Simulation summary

vdW-DF3-opt1 predicts that trigonal Mg2Hg2SSe3 (space group P3m1, trigonal) (remark: doubtful: the gap is so narrow that the bands may be crossed or inverted) has a calculated band gap Eg of 0.09 eV. r2SCAN50 gives Cd3Hg2S4Te (space group Imm2) (at 2 GPa) a calculated band gap Eg of 3.04 eV. PBEsol predicts that BaMg2P2 (space group I4/mmm) has a calculated band gap Eg of 0.53 eV. HSE06 gives cubic InAl3As4 (space group P-43m, cubic) (ε_[001] = +1.6%, uniaxial) a calculated band gap Eg of 2.13 eV. Experiment gives Ca2SnO4 (Pbam) a band gap of 5.05 eV. PBE0 gives orthorhombic Ca2SnO4 (space group Cmce, orthorhombic) a calculated band gap Eg of 5.52 eV. BEEF-vdW gives rhombohedral In4NP3 (space group R3m, rhombohedral) a calculated band gap Eg of 0.00 eV. HSEsol gives tetragonal NbIr2 (space group I4/mmm, tetragonal) a calculated band gap Eg of 0.00 eV. As measured, unstrained Ti2InC (P63/mmc) has a band gap of 0 eV (a metal, no gap). HSE06 gives Ti2InC (space group P63/mmc) (-2.25% uniaxial strain along [0001], other dimensions held) a calculated band gap Eg of 0.00 eV. QSGW predicts that CaCu2SiS4 (space group I-42m) has a calculated band gap Eg of 3.61 eV. HSE06 predicts that orthorhombic Ag2CdHfSe2Te2 (space group Fmm2, orthorhombic) has a calculated band gap Eg of 1.43 eV. LDA gives hexagonal Sc3CoAl3Ga2 (space group P-62m, hexagonal) a calculated band gap Eg of 0.00 eV. LDA gives Ti3Te2Se (space group R32) (on the lattice of Zr3Te2Se) a calculated band gap Eg of 0.00 eV. sX-LDA gives Mg3Zn4S5Se2 (space group R3m) a calculated band gap Eg of 2.58 eV. r2SCAN+rVV10 gives orthorhombic HfPbO4 (space group Pmmm, orthorhombic) (with the lattice vectors of HfSnO4) a calculated band gap Eg of 1.48 eV. PBE0 gives TiSiO4 (space group F-43m) (+3% biaxial strain in the (001) plane, other dimensions held) a calculated band gap Eg of 6.08 eV. PBEsol+D3 predicts that trigonal InAl2NAs2 (space group P3m1, trigonal) ((0001) biaxial strain, ε = -0.5%) has a calculated band gap Eg of 0.00 eV. HSE06 predicts that rhombohedral Na2LaTlI6 (space group R3, rhombohedral) has a calculated band gap Eg of 3.90 eV. CAM-B3LYP gives rhombohedral SrBi2O4 (space group R-3m, rhombohedral) (ε_[11-20] = +1.5%, uniaxial) a calculated band gap Eg of 5.76 eV. HISS gives cubic ScIn3N4 (space group P-43m, cubic) a calculated band gap Eg of 2.77 eV. r2SCAN+rVV10 predicts that orthorhombic SnCd2ZnO4 (space group Imma, orthorhombic) has a calculated band gap Eg of 0.00 eV. sX-LDA predicts that monoclinic Ba2SrCaS4 (space group P2/m, monoclinic) (ε_[100] = +1.5%, uniaxial) has a calculated band gap Eg of 2.54 eV. HSE12 predicts that rhombohedral Au4CaSb2 (space group R-3m, rhombohedral) has a calculated band gap Eg of 0.00 eV. SCAN predicts that trigonal SnGe12Si3 (space group P3m1, trigonal) has a calculated band gap Eg of 0.00 eV. M06-SX predicts that ZrPt2S2Te4 (space group P3m1) (at 0.5 GPa) has a calculated band gap Eg of 0.00 eV. Experiment gives Zn0.75Mg0.25S (alloy, P63mc) a band gap of 3.95 eV (film, 300 K, optical transmission). GW (G0W0@r2SCAN) predicts that cubic MgZn3S4 (space group P-43m, cubic) ((001) biaxial strain, ε = -3%) has a calculated band gap Eg of 3.94 eV. OFR2 gives NbRhSn half-Heusler (ε_[111] = +0.75%, uniaxial) a calculated band gap Eg of 0.77 eV. DD-RSH-CAM gives MgSnP2O8 (space group C2/m) a calculated band gap Eg of 7.43 eV. DD-RSH-CAM predicts that orthorhombic Rb2PdF2Br2 (space group Pmm2, orthorhombic) (with the lattice vectors of Rb2PdF2Cl2) has a calculated band gap Eg of 4.87 eV. HSE06 gives orthorhombic MgCdSSe (space group Pmm2, orthorhombic) ((010) biaxial strain, ε = +0.8%) a calculated band gap Eg of 2.65 eV. HSE06 predicts that trigonal Cu2Al3 (space group P-3m1, trigonal) has a calculated band gap Eg of 0.00 eV. HSE12s+SOC predicts that hexagonal Zr3PdAl3Si2 (space group P-62m, hexagonal) has a calculated band gap Eg of 0.00 eV. HISS+SOC predicts that Ga3AlN3As (space group P3m1) (+2.4% shear strain between [1-100] and [11-20]) has a calculated band gap Eg of 0.00 eV.